| Crystal | Space group | System | Functional | Remark | Result | expt. |
|---|---|---|---|---|---|---|
| orthorhombic Mg3TaO4 | Cmmm | - | hybrid DFT (HSE06) | - | electronic DOS in a window of about ±0.2 eV centered on the Fermi energy 0.165 states/eV per atom | - |
| Pb2STe | Cmmm | - | hybrid DFT (HSE06) | - | volume 30.4 Å^3/atom | - |
| tetragonal Sr2IrO4 | I4/mmm | at 15 GPa | DFT (PBEsol) | - | electronic DOS in a window of about ±0.2 eV centered on the Fermi energy 0.456 states/eV per atom | - |
| tetragonal Li10SiP2Se12 | P4_2mc | under uniaxial strain of +1% in the [100] direction | DFT (PBEsol) | - | conduction-band effective mass 0.43 mₑ | - |
| LaNiNb2O7I | P4/mmm | - | DFT (r2SCAN) | - | heat of formation -2.70 eV/atom | - |
| rhombohedral MoAu3 | R-3m | - | MACE-MPA-0 (machine-learned potential) | without LO-TO splitting | highest-frequency Γ mode without LO–TO splitting 162 1/cm | - |
| triclinic C8H12O4 | P-1 | at 2 GPa | HSE06+D3(BJ) | - | calculated direct band gap 5.030 eV; hole conductivity effective mass (directional harmonic mean) 2.080 mₑ | - |
| tetragonal Cu2NiSn | P4/mmm | under uniaxial strain of -3% in the [110] direction | hybrid DFT (HSE06) | without LO-TO splitting | highest-frequency Γ mode without LO–TO splitting 242 1/cm | - |
| CsLaSeTe | R3m | - | DFT (PBEsol) | - | conduction-band effective mass 0.53 mₑ | - |
| rhombohedral Zn2Cd3S3Te2 | R3m | - | DFT (r2SCAN) | - | heat of formation -0.68 eV/atom | - |
| Ba3CaHf2Se8 | P-3m1 | - | DFT (PBEsol) | - | hole conductivity effective mass (directional harmonic mean) 0.652 mₑ | - |
| orthorhombic CaPdAu | Imma | - | DFT (PBEsol) | - | electronic DOS in a window of about ±0.2 eV centered on the Fermi energy 0.307 states/eV per atom; Hill shear modulus 43.28 GPa; E_Hill 114.2 GPa; isotropic Poisson ratio (VRH) 0.320; longitudinal wave speed cL in a polycrystal 4.082 km/s; S-wave velocity of the polycrystalline material 2.101 km/s | - |
| monoclinic C4H9N5 | C2/c | (001)-plane biaxial strain: -0.5% | B3PW91 | - | calculated direct band gap 7.296 eV | - |
| La3Zn4Sn2 | C2/m | - | PET-OMat-S (machine-learned potential) | - | compression modulus 54 GPa | - |
| tetragonal RuPt | P4/mmm | +3.38% shear deformation between [001] and [100] | DFT (PBEsol) | - | lowest zone-center optical phonon frequency (negative if imaginary) 154.0 1/cm | - |
| L21 Co2FeAl | - | - | TM | - | magnetic moment 1.25 μB/atom | saturation moment per atom = 1.23 μB (L2_1) |
| tetragonal SnTiO3 | I4/m | in the PbTiO3 lattice | HSEsol | - | calculated Eg 2.30 eV | unstrained SnTiO3 (R-3): band gap = 1.82 eV (powder, diffuse reflectance) |
| tetragonal In4B2Sb3As3 | P-4m2 | - | DFT (r2SCAN) | - | θD^el 244.8 K | - |
| C6H7NO3 | P21/m | at 3 GPa | HSE03 | doubtful | hole conductivity effective mass (directional harmonic mean) 1.887 mₑ | - |
| monoclinic MnSnSe4 | P2/m | up-down-up-down spin configuration | hybrid DFT (HSE06) | - | calculated Eg 0.00 eV | - |
| TaNb3B4 | Pm-3m | -0.8% uniaxial strain along [110] | SG4 | - | volume 11.9 Å^3/atom | - |
| orthorhombic LuAl2GaN4 | Cmmm | - | SevenNet-l3i5 (machine-learned potential) | - | heat of formation -0.97 eV/atom | - |
| cubic Rb3FeH6 | Fm-3m | - | DFT (PBEsol) | - | magnetic moment 0.10 μB/atom | - |
| monoclinic Pd2AlPb | P2_1/c | - | hybrid DFT (HSE06) | - | heat of formation -0.66 eV/atom | - |
| Mg3P2O8 | Cmce | -2% biaxial strain in the (001) plane | DFT (r2SCAN) | - | largest P–ligand distance in the first coordination shell 1.591 angstrom; lattice strain perpendicular to the (001) planes 1.417 % | - |
| orthorhombic PtGe3Ni2Si3 | Amm2 | at 16 GPa | DFT (PBEsol) | - | calculated Eg 0.00 eV | - |
| tetragonal Sr5La | P4/mmm | - | hybrid DFT (HSE06) | - | calculated Eg 0.00 eV | - |
| orthorhombic BaCu4Se3 | Cmcm | - | DFT (r2SCAN) | - | volume 20.0 Å^3/atom | - |
| cubic Pd3In | Pm-3m | under uniaxial strain of +0.8% in the [111] direction | HSE03 | - | calculated Eg 0.00 eV | - |
| Ga2Al4N3P3 | Cm | +1% biaxial strain in the (100) plane | PET-OMAD-S (machine-learned potential) | - | volume 15.2 Å^3/atom | - |
| orthorhombic CsK3S2 | Ibam | - | MACE-MPA-0 (machine-learned potential) | - | compression modulus 16 GPa | - |
| rhombohedral LaCdPS | R-3m | in the LaZnPS lattice | DFT (r2SCAN) | - | elastic stiffness constant C33 109.5 GPa; elastic stiffness constant C44 37.74 GPa; isotropic Poisson ratio (VRH) 0.336; longitudinal wave speed cL in a polycrystal 4.772 km/s; S-wave velocity of the polycrystalline material 2.374 km/s; θD^el 277.8 K | - |